Computed values

AlGa2N3 [P3m1] by GGA-PBEsol → volume 11 Å³ per atom
Cs2HI [No. 127] by GGA-PBE → volume 45 Å³ per atom
HfZrTi2O8 [No. 89] by r2SCAN+rVV10 → volume 10 Å³ per atom
hcp Al [No. 194] by GGA-PBEsol → volume 16 Å³ per atom [expt.: Al (Fm-3m): volume = 16.60 Å³/atom (diffraction)]
MnBi2Te4 [No. 166] by rev-vdW-DF2 → volume 32 Å³ per atom [expt.: volume = 31.69 Å³/atom (diffraction)]
Li2AgSn [Fm-3m] by GGA-PBE → volume 17 Å³ per atom [expt.: volume = 17.68 Å³/atom (diffraction)]
BiSbNb2Cl16 [No. 5] by PBE+D3(BJ) → volume 29 Å³ per atom
Hg2STe [No. 156] by GGA-PBEsol → volume 30 Å³ per atom